crystal	symmetry	system	method	remark	result	lab value
ordered MoSe$_{1.5}$Te$_{0.5}$	-	ultrathin sheet	PBE0@PBE	doubtful	CBM depth below vacuum 3.4 eV	-
RuAg	R$\bar{3}$m, rhombohedral	on the lattice of CoAg	DFT (PBE)	-	nearest-neighbor distance averaged over all atoms 2.713 Å; average of the 12 shortest interatomic distances from the Ru site 2.743 Å	-
ZrS$_2$	Pca2$_1$, orthorhombic	-	rSCAN	doubtful: it includes the strain energy of another functional's geometry	energy difference ΔE with respect to the P42/nmc phase -132.1 meV per atom	-
Mg$_3$Cd$_3$S$_5$Se	P3m1, trigonal	-	DFT (r2SCAN)	-	harmonic average of the effective mass of holes over crystal directions 0.508 m_e	-
Ag$_3$AsS$_3$	R3c, rhombohedral	-1.5% uniaxial strain along [0001]	DFT (PBEsol)	-	average volume per atom 20 Å³/atom	unstrained Ag3AsS3 (R3c): volume = 20.98 Å³/atom (diffraction)
TiVO4	P21/c	-0.5% biaxial strain in the (001) plane	PET-OMat-S (machine-learned potential)	-	average volume per atom 10 Å³/atom	-
Pt	-	-	GFN1-xTB (tight binding)	-	average volume per atom 17 Å³/atom	volume = 15.09 Å³/atom (diffraction)
cubic BAs	F$\bar{4}$3m, cubic	+3.38% shear strain between [001] and [110]	DFT (PBE)	-	lowest q = 0 optical phonon frequency ν$_{opt}$ (minus sign if imaginary) 663.0 cm^-1; mean high-frequency relative permittivity 9.900; orientationally averaged refractive index in the long-wavelength limit 3.146	unstrained BAs (F-43m): refractive index = 3.04 (at 908 nm, Fabry-Perot interference)
PbIrPAs	P3m1, trigonal	+1% biaxial strain in the (0001) plane	DFT (r2SCAN)	-	average DOS within approximately ±0.2 eV of the Fermi level 0.389 states/eV per atom; average Fermi velocity 6.717 10⁵ m/s; energy relative to the unstrained structure 2.505 meV per atom; mean biaxial stress (tension positive) 1.649 GPa	-
TiSi	Cmmm	-	DFT (PBEsol)	without LO-TO splitting	top zone-centre optical mode 365 cm^-1	-
LuScZr$_2$O$_7$	Imma, orthorhombic	-	MACE-MPA-0 (machine-learned potential)	-	bulk modulus 164 GPa	-
NbSnSe$_2$Te$_2$	-	ultrathin sheet, +4.8% biaxial strain in its plane	DFT (LDA)	-	average DOS within approximately ±0.2 eV of the Fermi level 0.440 states/eV per atom	-
Ca$_2$ScNbO$_6$	Pmm2, orthorhombic	-	DFT (PBEsol)	-	average volume per atom 13 Å³/atom	-
ordered Cd$_{0.75}$Hg$_{0.25}$Te	P3m1, trigonal	+1% biaxial strain in the (0001) plane	DFT (PBEsol)	-	average volume per atom 35 Å³/atom	-
CuInSe$_2$	-	ultrathin sheet, on the lattice of CuInTe2	HSEsol	-	calculated band gap E$_g$ 1.7 eV	-
KLaTi$_2$O$_6$	I$\bar{4}$2m, tetragonal	-	PBE0	-	calculated band gap E$_g$ 4.2 eV	-